Calculated properties

compound, symmetry, theory, remark, result, expt.
BiNbO₄, Pnna, r2SCANh, -, computed lowest direct bandgap 4.37 eV; computed band gap with SOC 4.07 eV; crystallographic density Dx 7.29 g/cm^3; signed distance to the hull of all other phases (positive above) -43 meV per atom, "band gap = 3.08 eV (powder, diffuse reflectance); BiNbO4 (P-1): band gap = 3.36 eV (powder, diffuse reflectance); BiNbO4 (phase not stated): density = 7.297 g/cm³ (from XRD lattice parameters)"
Ca₆BiS₂ClF₁₀, I4mm, HSE, -, computed lowest direct bandgap 1.28 eV, -
BaMgBiH, P4/nmm, HSE, -, computed lowest direct bandgap 1.57 eV, -
PrTaO4, C2/c, HSE, 4f levels left out, computed lowest direct bandgap 5.86 eV, -